Simulation summary

Task: estimate the r2SCAN+rVV10 result for K$_{2}$MgHfSe$_{4}$ (space group P2/m).
Answer: calculated least direct gap 1.32 eV and calculated band gap with spin-orbit coupling 1.20 eV

Q: What does HSE06 give for Cs$_{2}$TcIBr$_{5}$ (space group I4mm)?
A: The calculated least direct gap is 2.37 eV.

Q: What does HSE06 give for RbAgO (space group I4/mmm)?
A: The calculated least direct gap is 2.85 eV and the calculated band gap with spin-orbit coupling is 2.85 eV.

Task: estimate the r2SCAN result for LiLa$_{2}$InS$_{5}$ (space group Cmc2$_{1}$).
Answer: calculated least direct gap 2.01 eV

Q: What does r2SCAN+rVV10 give for CsICl$_{3}$ (space group I4/mmm)?
A: The calculated least direct gap is 1.85 eV and the calculated band gap with spin-orbit coupling is 1.46 eV.

Q: What does HSE06 give for C$_{6}$H$_{4}$Cl$_{2}$N$_{2}$O$_{2}$ (space group P2$_{1}$/c)?
A: The calculated least direct gap is 2.52 eV and the calculated band gap with spin-orbit coupling is 2.49 eV.

Task: estimate the HSE06 result for Rb$_{3}$Ca(PO$_{4}$)$_{2}$ (space group C2/m).
Answer: calculated least direct gap 0.70 eV

Q: What does GW (G0W0 from r2SCAN) give for potassium trivanadate (space group P2$_{1}$/m)?
A: The calculated least direct gap is 3.80 eV, the quasiparticle weight at valence top is 0.71 and the quasiparticle weight at conduction bottom is 0.72.
Experimentally, it has a smallest direct gap of 2.23 eV (powder, diffuse reflectance).

Q: What does HSE06 give for KInGa$_{2}$I$_{4}$ (space group P2/m)?
A: The calculated least direct gap is 1.90 eV, the calculated band gap with spin-orbit coupling is 1.82 eV and the calculated least direct gap with spin-orbit coupling is 1.83 eV.

Q: What does r2SCAN+rVV10 give for KHg$_{2}$AuBr$_{8}$ (space group P$\bar{1}$)?
A: The calculated least direct gap is 1.45 eV and the calculated band gap with spin-orbit coupling is 1.36 eV.

Task: estimate the HSE06 result for Cs$_{2}$AgAuTe$_{2}$ (space group P$\bar{6}$m2).
Answer: calculated least direct gap 0.24 eV, calculated band gap with spin-orbit coupling 0.10 eV and calculated least direct gap with spin-orbit coupling 0.10 eV

Task: estimate the r2SCAN result for Ac$_{2}$O$_{2}$(O$_{2}$) (space group C2/m).
Answer: calculated least direct gap 3.99 eV and calculated band gap with spin-orbit coupling 3.68 eV

Task: estimate the HSE06 result for RbBaVF$_{6}$ (space group P3m1).
Answer: calculated least direct gap 3.70 eV

Task: estimate the HSE06 result for ordered Cs$_{0.5}$K$_{0.5}$FeI$_{4}$ (space group C2/m).
Answer: calculated least direct gap 2.23 eV and calculated band gap with spin-orbit coupling 2.07 eV

Task: estimate the GW (G0W0 from r2SCAN) result for CaZr(AsO$_{4}$)$_{2}$ (space group I$\bar{4}$m2).
Answer: calculated least direct gap 6.67 eV, quasiparticle weight at valence top 0.77, quasiparticle weight at conduction bottom 0.82, calculated band gap with spin-orbit coupling 6.67 eV and calculated least direct gap with spin-orbit coupling 6.67 eV

Task: estimate the HSE06 result for Na3Sc2AlSe6 (space group C2/m).
Answer: calculated least direct gap 2.68 eV, calculated band gap with spin-orbit coupling 2.00 eV and calculated least direct gap with spin-orbit coupling 2.53 eV